MACE-MPA-0 (machine-learned potential) predicts that Sn₂SiGeSe₈ (space group P1̄) has a volume of 26.1 Å³/atom.
HSE06+D3(BJ) predicts that a 2D sheet of indium(II) sulfide (space group P6̄m2) (4 layers) has an electron affinity of 4.43 eV.
PW91 gives hcp elemental iron(112̄0) (space group P6₃/mmc) (3.6 Å film) (remark: doubtful) a density of states within about 0.2 eV of the Fermi level of 2.014 states/eV per atom.
PBE0@PBE gives Ba₂HF₃(112̄0) (space group R3m) (6.6 Å film) a calculated smallest direct gap of 4.690 eV.
PBEsol gives C11b tungsten silicide(001) (7.8 Å film) a density of states within about 0.2 eV of the Fermi level of 0.623 states/eV per atom.
PBE gives the (112̄0) surface plane of magnesium zinc oxide (MgZnO₂) (space group R3̄m) (4.5 Å film) (remark: doubtful: it includes the strain energy of another functional's geometry) a surface energy of 2.07 J/m2.
PET-MAD-S 1.6 (machine-learned potential) gives the (100) surface of HfZrCu (space group I4mm) (4.7 Å film) a surface energy of 2.09 J/m2.
PBE predicts that a neutral missing O atom (v_O) (site 4 of 4) in hafnium zirconium titanium oxide (HfZr₂TiO₈) (space group Cmm2) (24-atom cell) has a mean outward shift of the defect site's first shell of neighbours of -0.054 Å and a largest shift of a host atom of 0.194 Å.
HSEsol gives a (110) slab of gallium bismide (about 9 Å thick, with As for the outermost Bi) an electron affinity of 4.41 eV.
r2SCAN+D3(BJ)-ATM predicts that a neutral H interstitial in HfZr7N8 (space group C2/m) (32-atom cell) has a density of states within about 0.4 eV of the Fermi level of 0.314 states/eV per atom.
LDA gives a neutral missing O atom (v_O) (4-fold site) in BiScO₂S (space group P6̄m2) (30-atom cell, from the pure elements) (remark: doubtful: it includes the strain energy of another functional's geometry) a formation energy of 3.79 eV.
PBEsol gives pyrite-type rhodium ditelluride a formation energy of -0.45 eV/atom.
PBEsol gives rutile germanium(IV) oxide(001) (space group P4₂/mnm) (8.7 Å film) an electron affinity of 6.66 eV.
PBEsol predicts that the (110) surface plane of Ba-Sr compound Ba₃Sr (space group Fm3̄m) (6.8 Å film) has a mean distance to the nearest neighbour of 4.035 Å, a distance between the film's outermost nuclei of 3.427 Å and a shortest distance between two atoms of 4.006 Å.
revPBE predicts that Sr substituting for Na in NaBaPdH3 (space group P63/mmc) (1 in 6) has a net spin moment of the cell of 0.999 μB and a largest spin moment on one atom of 0.139 μB.
PBE+D3(BJ) gives TiAsCl (space group P3m1) a hole mass (harmonic mean over directions) of 1.663 m_e, a shear modulus (Hill average) of 24.74 GPa, a Young's modulus (Hill average) of 60.53 GPa, an elastic constant C11 of 105.8 GPa and an elastic constant C12 of 24.67 GPa.
PBE+D3(BJ) predicts that Hf2ZrS6 (space group P-31m) has a formation energy of -1.68 eV/atom.
PBEsol gives In₅As₄Sb (space group R3m) a lattice constant a of 4.367 Å, a lattice constant c of 53.56 Å, a density of 5.605 g/cm³, a mean distance to the nearest neighbour of 2.652 Å and a shortest distance between two atoms of 2.626 Å.
PET-OMAD-S (machine-learned potential) gives the (100) surface plane of tin germanide (SnGe) (space group Pmma) (6.5 Å film, hydrogen-capped) a surface energy relative to the bulk and H2 molecules of 0.358 J/m².
PBEsol gives magnesium metasilicate(100) (space group C2/m) (15.5 Å film) an ionization energy of 6.56 eV.
HSE06@PBE gives alpha-germanium(II) telluride(112̄0) (6.2 Å film) an electron affinity of 4.11 eV. Experimentally, GeTe (R3m) has an electron affinity of 4.2 eV (2e+20 carriers per cm³, from Al-Al2O3-GeTe junction, tunnelling).
PBE+D3(BJ) gives a sheet of VSe2 (space group P-3m1) (3 layers) (remark: not the ground state) a cleavage energy of 0.62 J/m2.
PBEsol gives LaNi2Si (space group R-3m) a lattice constant a of 3.973 Å, a lattice constant c of 14.87 Å, a density of 6.966 g/cm³, a mean distance to the nearest neighbour of 2.494 Å and a shortest distance between two atoms of 2.342 Å. Experimentally, it has a = 4.026, c = 15.066 Å (SrCu2Ga type, rhombohedral, single crystal, 300 K, hexagonal setting, single-crystal XRD).
HSE06@PBE gives 3C-SiC (space group F-43m) a calculated band gap of 2.26 eV. In experiments on SiC (F-43m), the band gap is 2.2 eV (3C, bulk).